Calculated properties

HSE06 predicts that Y3Zn2In3 (space group No. 189) (remark: doubtful: it relaxed to a cell whose proportions differ from the given one's by over 8%) has an E_form of -0.5 eV per atom. r2SCAN+D3(BJ) predicts that C9H5N (space group P-1) (+1.5% biaxial strain in the (001) plane) has a cell parameter a of 3.814 Å, a b lattice parameter of 8.928 Å, a c lattice constant of 10.14 Å, a crystal density of 1.272 g cm⁻³, a mean NN distance of 1.148 Å and a shortest H–neighbor distance in the first coordination shell of 1.081 Å. Experiment gives C36H30N4 (P-1) a volume of 10.29 Å³/atom (296 K, diffraction). rVV10 predicts that C36H30N4 (space group P-1) has an atomic volume of 10 A^3/atom. MACE-MPA-0 (machine-learned potential) gives Nb3Mo3Ni2 (space group No. 99) an atomic volume of 15 A^3/atom.